CaYNi₄ in F4̄3m, No. 216 by r²SCAN (remark: the magnetic order is undecided) => largest atomic moment 0.11 μB, magnetisation 0.04 T, size of the spin polarisation at Fermi level 28 %, lead of parallel spins over the best other order 0.0 meV per magnetic atom
MnFe₂S₄ in R3m, No. 160 by r²SCAN => largest atomic moment 3.92 μB, magnetisation 0.43 T, size of the spin polarisation at Fermi level 6 %, lead of parallel spins over the best other order -246.8 meV per magnetic atom
Lu₂MnSe₄ spinel by r²SCAN => largest atomic moment 4.35 μB, magnetisation 0.00 T, lead of parallel spins over the best other order -5 meV per magnetic atom
KRuWO₆ in Pmmm, No. 47 by r²SCAN => largest atomic moment 1.12 μB, magnetisation 0.00 T, lead of parallel spins over the best other order -253.6 meV per magnetic atom
AgPdF₃ in R3̄c, No. 167 by r²SCAN => largest atomic moment 1.29 μB, magnetisation 0.00 T, lead of parallel spins over the best other order -183 meV per magnetic atom
TiCl₃ (titanium trichloride) in P1̄, No. 2 by r2SCAN+U => largest atomic moment 0.81 μB, magnetisation 0.00 T
CaCo2 in P63/mmc by r²SCAN => largest atomic moment 1.80 μB, magnetisation 0.69 T, size of the spin polarisation at Fermi level 62 %, lead of parallel spins over the best other order 40 meV per magnetic atom
RbMn2AlO6 in R-3 by r2SCAN+rVV10 (remark: the magnetic order is undecided) => largest atomic moment 2.54 μB, magnetisation 0.50 T, lead of parallel spins over the best other order 0.0 meV per magnetic atom
GdYI₅Br in P1, No. 1 by r2SCAN+rVV10 (remark: the magnetic order is undecided) => largest atomic moment 6.98 μB, magnetisation 0.23 T, lead of parallel spins over the best other order 0.0 meV per magnetic atom
BaCrReO₆ in P312, No. 149 by r2SCAN+U => largest atomic moment 2.37 μB, magnetisation 0.00 T, lead of parallel spins over the best other order -4 meV per magnetic atom
half-Heusler MnPdSb in F4̄3m, No. 216 by r²SCAN => largest atomic moment 4.13 μB, magnetisation 0.78 T, size of the spin polarisation at Fermi level 29 %, lead of parallel spins over the best other order 58 meV per magnetic atom; vs experiment: ordered moment = 3.95 μB (half-Heusler, for Mn, spin moment only, XMCD sum rules), saturation moment per atom = 1.32 μB (C1b)
Sr₄CoO₅ in Pmmm, No. 47 by r²SCAN => largest atomic moment 2.33 μB, magnetisation 0.00 T, lead of parallel spins over the best other order -23 meV per magnetic atom
Co2Mn2O5(OH)3 in P1 by r2SCAN+rVV10 => largest atomic moment 2.50 μB, magnetisation 0.30 T, lead of parallel spins over the best other order -39 meV per magnetic atom
LaCoSi₂ in Cmcm, No. 63 by r²SCAN (remark: the magnetic order is undecided) => largest atomic moment 0.42 μB, magnetisation 0.00 T, size of the spin polarisation at Fermi level 0.0 %, lead of parallel spins over the best other order -1 meV per magnetic atom
CsCrVF₆ in Imma, No. 74 by r²SCAN => largest atomic moment 2.62 μB, magnetisation 0.49 T, size of the spin polarisation at Fermi level 100 %, lead of parallel spins over the best other order 8 meV per magnetic atom
NiGaF₆ in P1̄, No. 2 by r2SCANh => largest atomic moment 0.90 μB, magnetisation 0.13 T, lead of parallel spins over the best other order 0.0 meV per magnetic atom
La₂Mn₃O₉ in Cmmm, No. 65 by r²SCAN => largest atomic moment 2.33 μB, magnetisation 0.00 T, lead of parallel spins over the best other order -67 meV per magnetic atom
Ba2EuNiTa2O9 in P3m1 by r2SCAN+U (remark: the magnetic order is undecided) => largest atomic moment 6.83 μB, magnetisation 0.00 T, lead of parallel spins over the best other order -1 meV per magnetic atom
NaCa₂ZrF₈ in P4/mmm, No. 123 by r²SCAN => largest atomic moment 0.49 μB, magnetisation 0.00 T, lead of parallel spins over the best other order -2.4 meV per magnetic atom
Mn₂OSe in P4/mmm, No. 123 by r2SCAN+rVV10 => largest atomic moment 3.82 μB, magnetisation 0.00 T, lead of parallel spins over the best other order -293 meV per magnetic atom
LiMn₂N₂ in Pc, No. 7 by r²SCAN (remark: the magnetic order is undecided) => largest atomic moment 3.45 μB, magnetisation 0.00 T
Na3GdBr6 in R-3 by r2SCAN+rVV10 (remark: the magnetic order is undecided) => largest atomic moment 6.97 μB, magnetisation 0.27 T, lead of parallel spins over the best other order 0.0 meV per magnetic atom
Rh2VSn in Fm-3m by r²SCAN => largest atomic moment 1.87 μB, magnetisation 0.56 T, size of the spin polarisation at Fermi level 59 %, lead of parallel spins over the best other order 72 meV per magnetic atom
Sr₂NbMoO₆ in P4/mbm, No. 127 by r2SCAN+rVV10 => largest atomic moment 1.01 μB, magnetisation 0.00 T, size of the spin polarisation at Fermi level 0.0 %, lead of parallel spins over the best other order -251 meV per magnetic atom
spinel CuV₂S₄ by GGA-PBE => largest atomic moment 1.14 μB, magnetisation 0.00 T, size of the spin polarisation at Fermi level 0.0 %, lead of parallel spins over the best other order -19 meV per magnetic atom
CeRhSi in P2₁3, No. 198 by r²SCAN => largest atomic moment 0.94 μB, magnetisation 0.00 T, size of the spin polarisation at Fermi level 0.0 %, lead of parallel spins over the best other order -2 meV per magnetic atom
ScCoSn in P42/mmc by r²SCAN => largest atomic moment 0.93 μB, magnetisation 0.00 T, size of the spin polarisation at Fermi level 0.0 %, lead of parallel spins over the best other order -32 meV per magnetic atom
NiPtF6 in R-3 by r2SCAN+U => largest atomic moment 1.74 μB, magnetisation 0.24 T, lead of parallel spins over the best other order 1 meV per magnetic atom; vs experiment: saturation moment per atom = 0.136 μB (LiSbF6 type, 4.2 K, magnetization vs 1/H)
KCrSe2 in R-3m by GGA-PBE => largest atomic moment 2.92 μB, magnetisation 0.37 T, lead of parallel spins over the best other order 0.0 meV per magnetic atom; vs experiment: saturation moment per atom = 0.6825 μB (in a saturating field, 2 K, vibrating-sample magnetometry)
ReF₄ (rhenium tetrafluoride) in P4₂/mnm, No. 136 by r2SCAN+rVV10 => largest atomic moment 1.29 μB, magnetisation 0.00 T, lead of parallel spins over the best other order -72 meV per magnetic atom
KVH₃ in Pm3̄m, No. 221 by GGA-PBE => largest atomic moment 1.95 μB, magnetisation 0.00 T, lead of parallel spins over the best other order -146 meV per magnetic atom
Li₂FeCrO₄ in I4̄m2, No. 119 by r2SCAN+U => largest atomic moment 3.94 μB, magnetisation 0.00 T, lead of parallel spins over the best other order -129 meV per magnetic atom